First-principles data

Within DFT (r2SCAN), TiCr6P4 (P-6m2, No. 187) is found to have a formation energy per atom of -0.40 eV/atom.

Within hybrid DFT (HSE06), the (001) surface of Zr2N (I41/amd) (11.9 Å film) is found to have a work function of 3.27 eV.

Within PET-OMAD-S (machine-learned potential), the Sr2PtSn6(0001) surface (P-3m1, No. 164) (film thickness 12.0 Å) is found to have an E_surf of 0.61 J m-2.

Within DFT (r2SCAN), a neutral H interstitial in Y2ZnIn (Fm-3m) (32-atom cell) is found to have a D(E) averaged from about 0.4 eV below to about 0.4 eV above EF of 0.568 states/eV per atom.

the AuCu5(10-10) surface (P-62m, No. 189) (film thickness 15.6 Å) was studied in WC (remark: doubtful: it includes the strain energy of another functional's geometry), where its E_surf equals 1.64 J m-2.

Within optB88-vdW, V_Ge (q = 0) (next to 2 Ge and 2 Si) in Sn5Ge4Si3 (Cm, No. 8) (vs. pure elements, 36 atoms/cell) (remark: doubtful: it includes the strain energy of another functional's geometry) is found to have a formation energy E_f of -0.47 eV.

Within DFT (r2SCAN), V_Ga (q = 0) (site 1 of 3) in GaBAs2 (P3m1, No. 156) (vs. pure elements, 48 atoms/cell) (remark: doubtful) is found to have a formation energy E_f of 1.91 eV.

Within DFT-PBEsol, the LaTaO4(101) surface (I41/a, No. 88) (film thickness 9.7 Å) is found to have an E_surf of 0.96 J m-2.

the Sr2Au(001) surface (Pnnm, No. 58) (film thickness 11.2 Å) was studied in MS-PBEl (remark: doubtful: it includes the strain energy of another functional's geometry), where its E_surf equals 0.49 J m-2.

Within PET-OMat-S (machine-learned potential), TaSiP (P4/nmm, No. 129) is found to have a bulk elastic modulus of 175 GPa.

Within r²SCAN+rVV10, Cu_Ni in ZrNiSi (P4/nmm, No. 129) (1 in every 8 substituted) is found to have a D(E) averaged from about 0.4 eV below to about 0.4 eV above EF of 0.547 states/eV per atom.

Within WC, Sc5Bi (Cmmm, No. 65) (remark: doubtful: it includes the strain energy of another functional's geometry) is found to have a formation energy per atom of -0.25 eV/atom.

BaPbTiSnO6 (Pmmm, No. 47) was studied in PBEsol+U, where its theoretical electronic band gap equals 2.55 eV.

Experimentally, PuRu (Pm-3m) has a = 3.364 Å (diffraction) and a density of 14.87 g/cm³ (CsCl type, from X-ray cell). Within DFT-PBEsol, PuRu (Pm-3m, No. 221) (remark: doubtful) is found to have a lattice parameter a of 3.323 Å, a volumetric mass density of 15.62 g/cm^3, an average nearest-neighbor distance of 2.878 Å and a minimum interatomic distance of 2.878 Å.

The (100) surface of Ag3PSe4 (Pmn21) (7.8 Å film) was studied in DFT-PBEsol, where its E_surf equals 0.27 J m-2.

Ga_Al (site 1 of 4) in Sr3CaAl8 (P3m1, No. 156) (1 in every 24 substituted) was studied in optB86b-vdW, where its D(E) averaged from about 0.4 eV below to about 0.4 eV above EF equals 0.496 states/eV per atom.

The (10-11) surface of Pt6Ga8Si (R-3) (11.7 Å film) was studied in MS0, where its work function equals 4.69 eV.

TiNb2N3 (P-6m2, No. 187) was studied in SevenNet-0 (machine-learned potential), where its mean atomic volume equals 10.8 Å^3/atom.

Within DFT (r2SCAN), MgZn2V2O8 (C2/m, No. 12) is found to have a speed of sound (shear waves, polycrystal) of 3.611 km/s and a θD^el of 540.5 K.

the TiTaO4(001) surface (P2/c, No. 13) (film thickness 5.0 Å) was studied in PBEsol+U, where its maximum atom-resolved spin moment equals 0.540 μ_B.

the MgYSn2(100) surface (I4/mmm, No. 139) (film thickness 4.5 Å) was studied in DFT (r2SCAN) (remark: doubtful), where its D(E) averaged from about 0.2 eV below to about 0.2 eV above EF equals 0.976 states/eV per atom.

Within DFT-PBEsol, Si_As (site 3 of 4) in Hf2Zr2Ni3As8 (P-4m2, No. 115) (dopant: Si, 12.5%) is found to have a D(E) averaged from about 0.4 eV below to about 0.4 eV above EF of 0.494 states/eV per atom.

Within PBEsol+DMFT, the (100) surface of KMnTe2 (I-4m2) (4.3 Å film) is found to have a largest lasting magnetic moment of any d shell in the paramagnetic regime of 3.958 μ_B and a largest instantaneous d-shell moment m_inst of 4.057 μ_B.

Li_Ge in alpha-quartz GeO2 (P3121, No. 152) (1 in every 9 substituted) was studied in r²SCAN+rVV10, where its net μ_spin per cell equals 3 μ_B and its maximum atom-resolved spin moment equals 0.757 μ_B.